1. CdMn3Se4 in P3m1: MACE-MPA-0 (machine-learned potential) B_0 42 GPa
2. Pb2SnI6 in P-3m1: LDA B_0 25 GPa
3. rock-salt AlN: PBE B_0 246 GPa [observed: bulk modulus = 304 GPa (shock compression equation of state)]
4. Ag in Fm-3m: PBEsol B_0 119 GPa [observed: bulk modulus = 100 GPa (fcc)]
5. bcc Fe: PBE B_0 197 GPa [observed: bulk modulus = 168.3 GPa (isothermal)]
6. Zn3O4 in Fd-3m: PBEsol B_0 167 GPa
7. GaAlNP in P3m1: PET-OMat-S (machine-learned potential) B_0 98 GPa
8. In4Te5O in Cm: PBEsol B_0 19 GPa
9. B1 LaBi: PBE B_0 49 GPa [observed: bulk modulus = 52 GPa (rock salt (B1), powder, high-pressure synchrotron XRD)]
10. FeCoPt in P3m1: EAM (force field) B_0 177 GPa
11. NbWMo2Si8 in I-4m2: PET-OMAD-S (machine-learned potential) B_0 194 GPa
12. CaMg2As2 in P-3m1: SevenNet-l3i5+D3(BJ) (machine-learned potential) B_0 57 GPa